Simulation summary

- Cd3BiCl3 [Pm]: r²SCAN+D4 (remark: doubtful: the cells may differ in a second way, such as a distortion that only some of them made, so their differences needn't come from the stated change) reciprocal of the direction-averaged inverse hole effective mass 0.264 m_0
- MnRhPdGa [F-43m]: OFR2 electronic density of states near the Fermi level (within about 0.2 eV) 0.547 states/eV per atom, mean magnitude of the group velocity on the Fermi surface 4.392 10⁵ m/s, spin polarisation in the vicinity of the Fermi level -22.37 %, maximum site-projected spin moment 3.803 μB
- 3R-CuCNS, biaxially strained by -1% in the (10-10) plane: HSEsol calculated energy band gap 3.35 eV [experimental value: unstrained CuCNS (beta, hexagonal (rhombohedral), R3m): band gap = 3.6 eV (powder, UV-visible absorption)]
- Sc2CrAg [P4/mmm]: r2SCAN calculated energy band gap 0.00 eV